DFT results

Task: estimate the HSE06 hybrid DFT result for tetragonal Li2WO4 (I-42d).
Answer: calculated bandgap energy 6.53 eV
When Li2WO4 (R-3) is measured, the optical gap is 3.5 eV (indirect allowed Tauc fit, UV-Vis Kubelka-Munk Tauc plot).

Task: estimate the r2SCAN meta-GGA result for KBeMnF6 (C2/c).
Answer: atomic volume 13.7 Å³ per atom

Task: estimate the r2SCAN meta-GGA result for tetragonal PdHg (I41/amd).
Answer: atomic volume 17.6 Å³ per atom
In the lab, PdHg (P4/mmm) shows a volume of 16.91 Å³/atom (diffraction).

Q: What does HSEsol give for orthorhombic TlAgTe (Pnma)?
A: The total magnetic moment per atom is 0.00 μB per atom.

Q: What does r2SCAN linear response, mean field give for orthorhombic KCoF4 (Cmcm) (transition: Néel)?
A: The mean-field Néel temperature T_N from linear-response theory is 539 K.

Task: estimate the r2SCAN meta-GGA result for CsZnSbTeSe2 (Cmc21).
Answer: mass per unit volume 5.09 g/cc, signed distance to the hull of all other phases (positive above) 28 meV/atom and atomisation energy per atom 2.76 eV/atom

Task: estimate the r2SCAN+rVV10 result for tetragonal TcN2Cl4 (I4/m).
Answer: calculated min. direct gap 0.49 eV

Task: estimate the DFT (PBE) result for LaTaO4 (C2/c).
Answer: atomic volume 14.1 Å³ per atom
Experimentally, LaTaO4 (Cmc21) has a volume of 13.61 Å³/atom (diffraction).

Task: estimate the r2SCAN meta-GGA result for rhombohedral ordered CsHg0.5Zn0.5F3 (R-3m).
Answer: atomic volume 16.9 Å³ per atom

Task: estimate the HSE06 hybrid DFT result for triclinic Na3Lu3Te2O12 (P1).
Answer: atomic volume 12.3 Å³ per atom

Task: estimate the r2SCAN+U result for KTiO2 (I-42d).
Answer: atomic volume 15.8 Å³ per atom

Q: What does r2SCAN meta-GGA give for tetragonal BaBe2P2 (I4/mmm)?
A: The bulk modulus is 71 GPa.

Q: What does r2SCAN meta-GGA give for rhombohedral Ca2Pt9B6 (R-3m)?
A: The atomic volume is 15.0 Å³ per atom.

Task: estimate the r2SCAN meta-GGA result for orthorhombic ZnCo2S4 (Pnma).
Answer: O2 mass uptake (step 1) 20.5 %

Q: What does HSE06 hybrid DFT give for tetragonal Cs2HgF4 (I4/mmm)?
A: The calculated bandgap energy is 3.78 eV.

Task: estimate the r2SCAN+rVV10 result for rhombohedral TlCoBr3 (R-3c).
Answer: formation energy -0.72 eV/atom